Calculated properties

Compound; Symmetry; Case; Theory; Remark; Net magnetic moment [μB per atom]; expt.
Cu5Co; P2/m; -; HSE06; -; 0.33; -
Cd2MnI5Cl; Cm; +3% uniaxial strain along [100]; r²SCAN+rVV10; -; 0.56; -
YSc2Rh3Ni6; C2/m; -; optB86b-vdW; -; 0.18; -
VCdAg2Te4; I-42m; -; HISS; doubtful: it relaxed to a cell whose proportions differ from the given one's by over 8%; 0.13; -
FeTe5; C2/m; -; PBEsol+SOC; -; 0.15; -
VInCaF6; P312; uniaxial strain ∥ [0001]: -1.5%; WC; -; 0.22; -
GaNi2Pd; P4/mmm; under biaxial strain of +1.6% in the (110) plane; AM05; -; 0.18; -
AlCuCo2; Fm-3m; -; WC; -; 0.30; -
TiFeCoSi; F-43m; +1.5% biaxial strain in the (001) plane; WC; -; 0.25; unstrained TiFeCoSi (F-43m): saturation moment per atom = 0.3108 μB (magnetometry)
MnZn2CoSe4; P-42m; +0.75% uniaxial strain along [001]; PBEsol; doubtful: a reported test of magnetic order or of stability may not show what is said of it; 0.25; -
FeMn2Ti3; P4/mmm; -; PBEsol+SOC; -; 0.19; -
AgCuTi; I4mm; -; r²SCAN+SOC; -; 0.21; -
GaNiFe2; F-43m; -; LDA; -; 1.09; saturation moment per atom = 1.222 μB (inverse Heusler, Hg2CuTi type, SQUID magnetometry)
Co4RhNb; F-43m; -; SOGGA; -; 0.93; -
Mn7Co; Fm-3m; constrained to the CoNi7 lattice; HSE12; -; 3.51; -
Fe3Ge; Fm-3m; -1.2% uniaxial strain along [111]; WC; -; 1.51; unstrained Fe3Ge (Fm-3m): saturation moment per atom = 1.323 μB (saturation magnetisation)
Pb4GaZnCo6; P6/mmm; -; AM05; doubtful; 0.31; -
MnBeZn2O4; I-42m; -2.4% uniaxial strain along [110], other dimensions held; CAM-B3LYP; -; 0.62; -
PtV; Pm-3m; constrained to the VRu lattice; PBEsol; -; 0.64; -
Ti2Nb; Fd-3m; -; r2SCAN; doubtful: two programs disagree under PBEsol; 0.72; -
RuCs2ClBr5; I4mm; -; OFR2; -; 0.22; -
InCo3N; Pm-3m; -; PBEsol+SOC; -; 0.53; -
VMg2I6; P-31m; -; r²SCAN+D3(BJ); -; 0.33; -
L12 PtMn3; -; uniaxial strain ∥ [110]: -1.2%; LAK; -; 3.05; -